DFT results

| compound | space group | system | method | result | measured |
|---|---|---|---|---|---|
| cubic Ca3 Ga1 O1 | #221 | (001) biaxial strain, ε∥ = +1.6%, ε⊥ = 0 | HSEsol | mean density of states in a window of roughly ±0.2 eV centred on EF 0.519 states/eV per atom; E_strain 4.686 meV/atom; average in-plane normal stress (+ tensile, − compressive) 2.082 GPa | - |
| orthorhombic Al1 Ru2 Sc2 | #71 | biaxially strained by +0.8% in the (001) plane | DFT-r2SCAN | mean density of states in a window of roughly ±0.2 eV centred on EF 0.608 states/eV per atom; E_strain 1.822 meV/atom; average in-plane normal stress (+ tensile, − compressive) 2.118 GPa | - |
| tetragonal Ba1 Pd1 Si2 Sn1 | #107 | +1.5% [001]/[110] shear strain | DFT-PBEsol | mean density of states in a window of roughly ±0.2 eV centred on EF 0.352 states/eV per atom; E_strain 0.742 meV/atom; stress in shear 0.718 GPa | - |
| Cu2Sb-type MnGeAl | P4/nmm | - | WC | mean density of states in a window of roughly ±0.2 eV centred on EF 0.557 states/eV per atom | - |
| La2CoRh2Ni | C2/m | +1.6% uniaxial strain along [010] | r²SCAN+SOC | mean density of states in a window of roughly ±0.2 eV centred on EF 0.718 states/eV per atom | - |
| orthorhombic Ag3 Au1 La2 Si4 | #21 | at p = 3 GPa | DFT-PBEsol | mean density of states in a window of roughly ±0.2 eV centred on EF 0.244 states/eV per atom | - |
| rhombohedral Er1 O2 Sc1 | #166 | - | MS-B86bl | mean density of states in a window of roughly ±0.2 eV centred on EF 1.344 states/eV per atom; Fermi-surface average of vF 0.826 10⁵ m/s; degree of spin polarisation around EF -87.63 %; highest spin magnetic moment among all atomic sites 2.647 Bohr magnetons | - |
| cubic Pd1 Sc2 Zn1 | #225 | - | DFT-HSE06 | mean density of states in a window of roughly ±0.2 eV centred on EF 0.500 states/eV per atom; Fermi-surface average of vF 6.682 10⁵ m/s | - |
| orthorhombic As2 Ta1 W1 | #44 | - | DFT-r2SCAN | mean density of states in a window of roughly ±0.2 eV centred on EF 0.339 states/eV per atom; Fermi-surface average of vF 5.188 10⁵ m/s; Hill-averaged shear modulus GH 109.0 GPa; E_VRH 277.3 GPa; Voigt-Reuss-Hill Poisson ratio ν_VRH 0.272; vL (polycrystal) 5.228 km/s | - |
| tetragonal Ni3 Pd1 | #139 | - | DFT-HSE06 | mean density of states in a window of roughly ±0.2 eV centred on EF 0.472 states/eV per atom; degree of spin polarisation around EF -56.17 %; Hill-averaged shear modulus GH 60.22 GPa; E_VRH 158.9 GPa; single-crystal elastic constant C11 188.7 GPa; single-crystal elastic constant C12 129.8 GPa | - |
| orthorhombic Al1 B1 N1 P1 | #25 | [001] axis strained uniaxially by +2.4% | DFT-r2SCAN | mean density of states in a window of roughly ±0.2 eV centred on EF 0.167 states/eV per atom; Fermi-surface average of vF 8.238 10⁵ m/s; intraband plasma frequency ωp (isotropic average) 5.567 eV; ⟨ρλ⟩ (orientational average) 14.82 10⁻¹⁶ Ω m²; E_strain 4.020 meV/atom; uniaxial stress (+ tensile, − compressive) 4.630 GPa | - |
| alpha-tantalum metal | - | [001] axis strained uniaxially by +2% | AM05 | mean density of states in a window of roughly ±0.2 eV centred on EF 1.363 states/eV per atom; Fermi-surface average of vF 5.845 10⁵ m/s; intraband plasma frequency ωp (isotropic average) 8.784 eV; ωp (basal plane) 8.886 eV; ωp ∥ c 8.576 eV; ⟨ρλ⟩ (orientational average) 4.271 10⁻¹⁶ Ω m² | unstrained Ta (Im-3m): plasma energy 7.2 eV (295 K, Drude fit), plasma energy 6.2 eV |